Computed values

We ran r²SCAN+D3(BJ) on monoclinic Zn2SO4 (space group No. 13) (remark: doubtful) and found that its electron effective mass is 0.40 m0. We ran hybrid DFT (HSE06) on tetragonal YOF and found that its computed band gap is 6.7 eV. In experiments on YOF (R-3m), the band gap is 7.2 eV (powder). When monoclinic SnHfO4 (space group No. 9) is calculated with LDA+U (remark: doubtful: it relaxed to a cell whose proportions differ from the given one's by over 8%), the electron effective mass is 0.91 m0. We ran DFT-PBEsol on monoclinic GaNbO4 (space group No. 12) (uniaxial strain ε = +0.75% along [100]) and found that its V/N is 12 Å^3/atom. Experiment gives unstrained GaNbO4 (C2) a volume of 12.59 Å³/atom (diffraction).